| Crystal | Symmetry | Case | Functional | Remark | Top optical phonon [cm-1] | experiment |
|---|---|---|---|---|---|---|
| Au4BN2Cl | P4/mmm | - | GGA-PBEsol | without LO-TO splitting | 1376 | - |
| rocksalt lanthanum monoselenide | - | - | PET-MAD-S 1.6 (machine-learned potential) | without LO-TO splitting | 169 | - |
| TaWCu6 | P4/mmm | - | PET-OMat-S (machine-learned potential) | without LO-TO splitting | 245 | - |
| TeSe | P3_221 | (0001) biaxial strain, ε = -1.6% | PBE+D3(BJ) | without LO-TO splitting | 178 | - |
| Zr2InSi | P6_3/mmc | - | MACE-MPA-0 (machine-learned potential) | without LO-TO splitting | 360 | - |
| 1T-hafnium ditelluride | P-3m1 | - | rev-vdW-DF2 | without LO-TO splitting | 178 | - |
| ordered W0.125Mo0.875N | P3m1 | - | PET-OMAD-S (machine-learned potential) | without LO-TO splitting | 646 | - |
| wurtzite aluminum antimonide | - | - | GGA-PBEsol | without LO-TO splitting | 319 | AlSb (F-43m): highest zone-centre phonon 319 cm⁻¹ (infrared reststrahlen reflectivity) |